Crystal & Symmetry & Case & Method & Remark & Result & observed \\
\hline
Sr4Cr3O10 & I4/mmm & - & r2SCAN & - & highest magnetic moment on any atom 1.71 μB; net magnetization 0.00 T; Fermi-level spin polarization magnitude 0.00 % & - \\
orthorhombic Hf3Se & Cmcm, #63 & - & r2SCAN & - & calculated energy gap 0.00 eV & - \\
CeRu4Sb12 & Im-3 & - & r2SCAN & - & rigidity modulus 59 GPa; elastic modulus (E) 149 GPa & - \\
C6ON2S4F & Cmc21 & - & r²SCAN+rVV10 & the magnetic order is undecided & highest magnetic moment on any atom 0.08 μB; net magnetization 0.04 T; Fermi-level spin polarization magnitude 27 % & - \\
rhombohedral Bi2Ge3Se6 & R-3m, #166 & spin-restricted & optB86b-vdW & - & formation enthalpy -0.30 eV atom⁻¹ & - \\
orthorhombic Sc2BaTe4 & Pnma, #62 & - & HSE06 & - & calculated energy gap 1.04 eV & - \\
hexagonal Be3BaO4 & P-62c, #190 & - & r2SCAN & - & formation enthalpy -2.94 eV atom⁻¹ & - \\
SmVO3 & Pnma & - & r²SCAN+U & - & density 7.12 g/cc; energy above the convex hull of competing phases -90 meV atom⁻¹ & density = 7.03 g/cm³ (perovskite, from unit-cell volume) \\
CaSi7N10 & Pc & - & r2SCAN & - & bulk elastic modulus 165 GPa & - \\
Li8TiO6 & R-3 & - & r2SCAN & - & bulk elastic modulus 111 GPa & - \\
Th2BeB10 & Pbam & - & r2SCAN & - & mean atomic volume 10.0 Å³ per atom & - \\
tetragonal InAuTe2 & I-42m, #121 & - & r²SCAN+rVV10 & - & bulk elastic modulus 23 GPa & - \\
CaP2 & Pna21 & - & r2SCAN & - & formation enthalpy -0.79 eV atom⁻¹ & - \\
monoclinic Pd7Mn3 & C2/m, #12 & (30-1) facet & r2SCAN & - & electron work function 4.58 eV & - \\
triclinic V4O7 & P-1, #2 & - & r²SCAN+U & - & formation enthalpy -2.51 eV atom⁻¹ & formation enthalpy = -635 kcal/mol (298 K) \\
monoclinic CrMgBaF7 & P21/c, #14 & - & r²SCAN+U & the magnetic order is undecided & net spin moment 0.30 μB/atom & - \\
trigonal BeCaO2 & P3121, #152 & - & r2SCAN & - & mean atomic volume 10.5 Å³ per atom & - \\
rhombohedral Al2CS & R-3m, #166 & - & diffusion Monte Carlo on cohesion (with LDA's fixed nodes, against r²SCAN+rVV10) & - & cohesive energy correction ΔE_coh from diffusion quantum Monte Carlo -0.14 eV atom⁻¹ & - \\
double perovskite La2LiSbO6 & - & - & HSE06 & - & mean atomic volume 12.9 Å³ per atom & volume = 12.81 Å³/atom (diffraction) \\
chalcopyrite SnZnP2 & - & (116) facet & r2SCAN & - & surface energy γ 0.91 J/m^2 & - \\
orthorhombic CoNbB2 & Pnma, #62 & - & r2SCAN & - & net spin moment 0.00 μB/atom & - \\
orthorhombic MoTaB2 & Amm2, #38 & - & the RPA on the bulk modulus (on r²SCAN's orbitals) & - & random phase approximation (RPA) bulk modulus B 309 GPa & - \\
γ-Nb4N3 & I4/mmm & - & r2SCAN & - & bulk elastic modulus 301 GPa & - \\
orthorhombic Ru2Ba2O7 & Ima2, #46 & - & r2SCAN & - & calculated min. direct gap 0.35 eV & - \\